First-principles data

r2SCAN+U run on BaSm2NiO5 [Immm] finished: formation energy = -3.07 eV per atom
r2SCAN+rVV10 run on C15H12N10O2 [P-1, No. 2] finished: formation energy = -0.01 eV per atom
r2SCAN meta-GGA run on La2Zn4In3Al [P-4m2, No. 115] finished: formation energy = -0.47 eV per atom
r2SCAN+rVV10 run on C8H24Cu5N34 [P-1] finished: formation energy = 0.18 eV per atom
r2SCAN+U+rVV10 run on MgMnCl4 [R-3m] finished: formation energy = -1.89 eV per atom
r2SCAN+rVV10 run on Cs4Pa3NpS12 [Im-3m, No. 229] finished: formation energy = -1.76 eV per atom
r2SCAN+rVV10 run on KGe3AsP2 [Pmc21] finished: formation energy = -0.24 eV per atom
r2SCAN meta-GGA run on SrCu5Ge2 [Immm] finished: formation energy = -0.14 eV per atom
r2SCAN meta-GGA run on Hg4CdF10 [I4/m, No. 87] finished: formation energy = -1.79 eV per atom
r2SCAN+U run on CaMn2O2(PO4)2 [Fddd, No. 70] finished: formation energy = -2.35 eV per atom
r2SCAN meta-GGA run on VMoPd4 [P4/mmm, No. 123] finished: formation energy = -0.18 eV per atom
r2SCAN meta-GGA run on Co3Ru [P-6m2, No. 187] finished: formation energy = 0.15 eV per atom
r2SCAN+rVV10 run on SrIn4Se7 [Pmn21, No. 31] finished: formation energy = -0.92 eV per atom
r2SCAN meta-GGA run on ScP [P63/mmc, No. 194] finished: formation energy = -1.64 eV per atom; vs experimental value: ScP (Fm-3m): formation enthalpy -343 kJ/mol (298 K, Knudsen effusion at 1767-2209 K)
r2SCAN meta-GGA run on Pd2TiAl [P4/mmm, No. 123] finished: formation energy = -0.75 eV per atom
r2SCAN meta-GGA run on Rb2AgNbO4 [I-4, No. 82] finished: formation energy = -2.00 eV per atom
r2SCAN meta-GGA run on Ti4NbCo5 [P4/mmm, No. 123] finished: formation energy = -0.35 eV per atom
r2SCAN meta-GGA run on W7Cr6 [R-3m, No. 166] finished: formation energy = 0.25 eV per atom
r2SCAN+U+rVV10 run on Rb3Cr2SnBr9 [P-3m1, No. 164] finished: formation energy = -1.34 eV per atom
r2SCAN+rVV10 run on CsRbPdSe2 [Imm2] finished: formation energy = -1.05 eV per atom
r2SCAN meta-GGA run on Hf4GaSi3 [Pmm2] finished: formation energy = -0.80 eV per atom
r2SCAN meta-GGA run on Mn4CuZnN2 [Amm2] finished: formation energy = -0.34 eV per atom
r2SCAN+U+rVV10 run on In2GaTiBr6 [P-1, No. 2] finished: formation energy = -0.94 eV per atom
r2SCAN meta-GGA run on Rb12Au6O [R-3, No. 148] finished: formation energy = -0.33 eV per atom
r2SCAN+U run on RbFeBP2O8(OH) [P21/c, No. 14] finished: formation energy = -2.33 eV per atom
r2SCAN+U run on Na3Li2PuO6 [C2/m, No. 12] finished: formation energy = -2.22 eV per atom
r2SCAN meta-GGA run on Co2NiRhAl4 [R-3m, No. 166] finished: formation energy = -0.72 eV per atom
r2SCAN meta-GGA run on Y2ScAl6 [P6/mmm, No. 191] finished: formation energy = -0.51 eV per atom
r2SCAN meta-GGA run on Na3HgF6 [R3] finished: formation energy = -2.28 eV per atom
r2SCAN+rVV10 run on Ag8SnTe6 [Pmn21, No. 31] finished: formation energy = -0.07 eV per atom
r2SCAN+rVV10 run on Y8CP3Te4 [R-3m] finished: formation energy = -1.64 eV per atom
r2SCAN+rVV10 run on C16H13N3O3 [R3] finished: formation energy = -0.15 eV per atom